Computed values

[r²SCAN] iron dinitride (FeN2) in No. 58, on the lattice of RuN2: theoretical band gap = 0.00 eV
[HSE06] scheelite scandium vanadate: theoretical band gap = 3.94 eV; vs measured: ScVO4 (I41/amd): optical gap = 3.49 eV (77 K, lowest band of the luminescence excitation spectrum)
[r²SCAN] Ba2CaSiO5 in P-42m: theoretical band gap = 3.24 eV
[r2SCAN+D3(BJ)-ATM] RbCdSbF6 in P312: theoretical band gap = 4.11 eV
[r²SCAN] Cd4S3Se in I4/mmm: theoretical band gap = 0.42 eV
[DD-r2SCANH] Ca5B3O9F in No. 8, +0.75% uniaxial strain along [010]: theoretical band gap = 8.07 eV
[mBJ] Ga4C3 in R-3m, -0.8% biaxial strain in the (0001) plane: theoretical band gap = 0.96 eV
[HSE06] GeSn2 in P3m1, +3% uniaxial strain along [0001]: theoretical band gap = 0.00 eV
[GW (G₀W₀@r2SCAN)] Sr2SbSnP in No. 11, on the lattice of Sr2SbSnAs: theoretical band gap = 0.96 eV
[LDA] Li5PSe in No. 123: theoretical band gap = 1.24 eV
[r²SCAN] ScNbC2 in No. 166, on the lattice of TiNbC2: theoretical band gap = 0.00 eV
[HSE06] AgInSTe in No. 9: theoretical band gap = 1.15 eV
[DD-r2SCANH] Cs3KAu2AsP in No. 6: theoretical band gap = 1.78 eV
[r²SCAN] NbAlC in No. 129: theoretical band gap = 0.00 eV
[r2SCAN+SOC] NbSi3C4 in No. 156: theoretical band gap = 0.00 eV
[HSE06] Ca2Pt3Zn in R-3m: theoretical band gap = 0.00 eV
[AK13] CsYTe2 in No. 194, on the lattice of CsLaTe2: theoretical band gap = 2.68 eV
[r²SCAN] LaSc2Ga3 in No. 123, +1.6% biaxial strain in the (001) plane, other dimensions held: theoretical band gap = 0.00 eV
[HSE06] RbRhTe2 in R3m: theoretical band gap = 1.06 eV
[HSE12s] Sc2HfIr2 in No. 164: theoretical band gap = 0.00 eV
[rMS-RPBEl] AgLa2Y in No. 99: theoretical band gap = 0.00 eV
[HSE06] KAgO2 in No. 15, +1.5% biaxial strain in the (001) plane: theoretical band gap = 2.88 eV
[evGW0@r2SCAN] Ga4Te3Se in Pm (remark: doubtful): theoretical band gap = 0.89 eV
[r2SCANh] tellurium dioxide (TeO2) in No. 5: theoretical band gap = 3.87 eV; vs measured: TeO2 (amorphous): optical gap = 3.37 eV
[PBEsol+D3(BJ)] CaZn3SSe3 in No. 156: theoretical band gap = 1.34 eV
[GFN1-xTB (tight binding)] WSSe in P-3m1: theoretical band gap = 1.45 eV; vs measured: WSSe (P3m1): optical gap = 1.84 eV (film, 1 layer, photoluminescence band centre)
[GW (G₀W₀@r2SCAN)] Rb4Li2BiSb in No. 38, +1.5% uniaxial strain along [001]: theoretical band gap = 1.34 eV
[GW (G₀W₀@r2SCAN)] post-perovskite magnesium metagermanate: theoretical band gap = 5.54 eV; vs measured: MgGeO3 (Pbca): optical gap = 5.68 eV (polycrystal, 295 K, diffuse reflectance)
[HSE06] BaZrAsPO8 in Cm: theoretical band gap = 6.05 eV
[LDA] BiAlTe3 in No. 11 (remark: doubtful: the gap is so narrow that the bands may be crossed or inverted): theoretical band gap = 0.09 eV
[revTPSS] Cs3AuI2 in No. 139: theoretical band gap = 3.10 eV
[r2SCAN-L] TiPt2S2Se4 in No. 156: theoretical band gap = 0.00 eV